Simulation summary

Al5In3O12 (No. 230) by HSE06+D3 -> εs 12.1
SnCd2GeP4 (No. 82) by r²SCANh -> εs 12.4
GaGeO3 (No. 162) by DFT-r2SCAN -> εs 9.2
CsAsF4 (No. 4) by DFT-r2SCAN -> εs 5.7
spinel WNa2O4 by r²SCANh -> εs 5.6; vs experiment: static permittivity = 5.6 (powder, microwave dielectric measurement at 13.1 GHz)
Zn2BaO3 (No. 71) by DFT-r2SCAN -> εs 24.4
Hf2Ba3O7 (No. 139) by r²SCANh -> εs 28.5
InGd3O6 (No. 148) by r²SCAN, with HSE06's ε∞ -> εs 12.4
Ta2MgO6 (No. 136) by r²SCANh -> εs 30.3; vs experiment: static permittivity = 30.3 (ceramic, at microwave frequency)
AlIn2N3 (No. 36) by HSEsol -> εs 10.2
BiCuTe2 (Pnma) by r²SCAN+rVV10 -> εs 34.9
Pb2TeBr2 (No. 164) by HSEsol -> εs 42.2
InAgGeSe4 (No. 82) by r²SCAN+rVV10 -> εs 10.8
Sc2TeO6 (No. 150) by DFT-r2SCAN -> εs 14.6
scheelite-type ZrGeO4 by DFT-r2SCAN -> εs 17.1
Ge2TeS (No. 11) by DFT-HSE06 -> εs 136.5
NiCu2SiO5 (No. 12) by r²SCAN+U, with HSE06's ε∞ -> εs 7.4
HgMg2Se3 (No. 9) by HSEsol -> εs 9.3
ScCu3Se3 (No. 148) by DFT-r2SCAN -> εs 21.8
Hf3Ba4O10 (No. 139) by DFT-r2SCAN -> εs 31.5
Bi24B2O39 (No. 1) by r²SCANh -> εs 32.4
InBr2 (Pnna) by r²SCANh -> εs 14.8
Be2PN3 (Cmc21) by DFT-r2SCAN -> εs 8.7
Li2CrCO7P (No. 4) by r²SCAN+U, with HSE06's ε∞ -> εs 6.5
Lu2Si2O7 (No. 12) by DFT-HSE06 -> εs 8.3
ferroelectric TaLiO3 (No. 161) by PBE0 -> εs 37.4; vs experiment: static permittivity = 43 (298 K)
V2CdO6 (No. 12) by DFT-HSE06 -> εs 11.2
AlScMgO4 (No. 74) by DFT-HSE06 -> εs 10.7
SbB3O6 (No. 5) by r²SCANh -> εs 9.5
Nd2O2Te (I4/mmm) by DFT-HSE06 -> εs 20.3
YHfF7 (P21) by r²SCAN0 -> εs 6.9
SiSe (No. 36) by r²SCANh -> εs 9.0